Simulation summary

RuIn3 (P42/mnm), +2.4% biaxial strain in the (001) plane / r2SCAN meta-GGA / strain along the (001) plane normal -2.720 %
Na2O (Pn-3m), in the Ag2O lattice / DFT (PBE) / elastic stiffness constant C11 38.93 GPa / elastic stiffness constant C12 54.33 GPa / elastic stiffness constant C44 10.89 GPa
IrO2 (P42/mnm), -3% [001] uniaxial strain / PET-OMat-S (machine-learned potential) / mean atomic volume 10.9 Å^3/atom [expt.: unstrained IrO2 (P42/mnm): volume = 10.68 Å³/atom (diffraction)]
Ge2N2O (Cmc21) / mBJ / calculated minimum direct band gap 4.099 eV
WMoSe4 (P-6m2), uniaxially strained by -2.25% along [0001], zero transverse strain / GW (G₀W₀@PBE) / calculated bandgap 1.03 eV [expt.: Mo0.5W0.5Se2 (monolayer, P63/mmc): optical gap = 1.63 eV (monolayer, 12 K, photoluminescence)]
Pt4Se7Te (Cm) / r2SCAN+rVV10 / electronic density of states near the Fermi level (within about 0.4 eV) 0.253 states/eV per atom
Pb3Zr2O7 (I4/mmm) / DFT (PBE) / heat of formation -2.20 eV/atom
Sc3LaN (Pm-3m) / PET-OMat-S (machine-learned potential) / minimum optical phonon frequency ω_min at the Γ point (imaginary modes negative) 114.1 cm-1
SiSn (Fm-3m) / r2SCAN meta-GGA / heat of formation 0.43 eV/atom
Ba (Im-3m) / r2SCAN meta-GGA / bulk modulus B 8 GPa [expt.: bulk modulus = 9.4 GPa (experimental value quoted from the phonon study of Mizuki et al. 1985)]
CoTiNi2Ge4 (Pm), (100) biaxial strain, ε = +1% / DFT (PBEsol) / electronic density of states near the Fermi level (within about 0.2 eV) 0.564 states/eV per atom / strain energy Es 0.708 meV atom⁻¹ / direction-averaged in-plane stress σip (positive for tension) 0.916 GPa
Mo3ReTe8 (Pmm2) / DFT (PBEsol) (remark: doubtful: it includes the strain energy of another functional's geometry) / heat of formation -0.19 eV/atom
monoclinic NiP2, (100) biaxial strain, ε = -0.8% / DFT-LDA (remark: doubtful: the gap is so narrow that the bands may be inverted) / harmonic mean of the directional hole effective masses 0.102 mₑ
Co2B (I4/mcm), (001) biaxial strain, ε = +3% / DFT (PBE) / electronic density of states near the Fermi level (within about 0.2 eV) 1.315 states/eV per atom / spin polarization near the Fermi level -58.53 % / maximum local spin moment 1.100 Bohr magnetons / direction-averaged in-plane stress σip (positive for tension) 10.21 GPa [expt.: unstrained Co2B (tetragonal CuAl2-type, I4/mcm): ordered moment = 0.8 μB (for Co)]
AgCuBr2 (P-4m2) / vdW-DF-cx / mean atomic volume 24.2 Å^3/atom
TiNbRu4Al2 (Pmm2) / r2SCAN+rVV10 (remark: doubtful: it includes the strain energy of another functional's geometry) / heat of formation -0.44 eV/atom
Si3Sb4 (I-43d) / DFT (PBE) / heat of formation 0.34 eV/atom
AuAlO3 (C2/c) / DFT (PBE) / ρ_calc 7.562 g/cm^3 / mean nearest-neighbour distance 1.945 Å / a 4.001 Å / b lattice parameter 10.49 Å / c 5.865 Å / lattice parameter β (conventional cell) 104.0 deg
Ni3InBi (P-6m2) / DFT-LDA / minimum optical phonon frequency ω_min at the Γ point (imaginary modes negative) 69.50 cm-1
MgCdZn2Si2O8 (C2), (010) biaxial strain, ε = -1% / DFT (PBEsol) / mean atomic volume 12.0 Å^3/atom
HfS2, 2D slab, in-plane uniaxial ε = +0.75%, ⊥ shortest lattice translation / MACE-MPA-0 (machine-learned potential) / strain energy Es 0.519 meV atom⁻¹ / uniaxial stress as force per unit width (positive for tension) 0.575 N/m
PbSi5Ge6 (P3m1) / PET-MAD-S 1.6 (machine-learned potential) / GH 38.90 GPa / E_Hill 98.34 GPa / elastic stiffness constant C11 125.7 GPa / elastic stiffness constant C12 42.62 GPa / elastic stiffness constant C13 37.85 GPa / elastic stiffness constant C33 137.6 GPa
zinc blende ZnS / DFT (PBE) / static dielectric constant ε0 9.4 [expt.: static permittivity = 8.9 (300 K, oscillator fit to infrared reflectivity)]
MgPb3V2O9 (Cm) / r2SCAN meta-GGA / maximum local spin moment 0.000 Bohr magnetons
Sn4Si4C5Ge3 (Pm), -1.5% biaxial strain in the (100) plane / DFT (PBEsol) (remark: doubtful) / strain energy Es 5.631 meV atom⁻¹
delta-MgB2H8, +1% biaxial (100) strain at constant perpendicular cell length / r2SCAN meta-GGA / harmonic mean of the directional hole effective masses 1.844 mₑ / strain energy Es 0.100 meV atom⁻¹ / direction-averaged in-plane stress σip (positive for tension) 0.634 GPa
TiNi (R-3m), 9 GPa / PET-OMAD-S (machine-learned potential) / mean atomic volume 12.4 Å^3/atom [expt.: TiNi (P21/m) at ambient pressure: volume = 13.70 Å³/atom (diffraction)]
CuAu-ordered Ga2PAs, (001) biaxial strain, ε = -3% / DFT (PBEsol) / a 3.805 Å / c 5.691 Å / ρ_calc 4.945 g/cm^3 / mean nearest-neighbour distance 2.361 Å / min. As–1NN distance 2.407 Å / distance from arsenic to the furthest atom in its first coordination sphere 2.407 Å
AlBN2 (P3m1) / GW (G₀W₀@PBE) / calculated bandgap 5.52 eV
Ba3Al3SiGe2 (R32), +1.5% biaxial strain in the (0001) plane / PET-MAD-S 1.6 (machine-learned potential) / mean atomic volume 28.7 Å^3/atom
SiSSe (P3m1) / MACE-MPA-0+D3(BJ) (machine-learned potential) / heat of formation -0.51 eV/atom
simple cubic Ge / PET-MAD-S 1.6 (machine-learned potential) / GH 37.66 GPa / E_Hill 96.10 GPa / elastic stiffness constant C11 164.0 GPa / elastic stiffness constant C12 25.18 GPa / elastic stiffness constant C44 24.39 GPa [expt.: Ge (Fd-3m): shear modulus = 53.82 GPa (298 K, quasi-isotropic), Young's modulus = 133 GPa (polycrystal, 298 K)]